Simulation summary

Formula	Symmetry	Method	Magnetization M [μ_B/atom]	experiment
TbRh₂Ge₂	I4/mmm	r²SCAN	1.2	saturation moment per atom 1.76 μB (in a saturating field, 1.5 K, extraction magnetometry)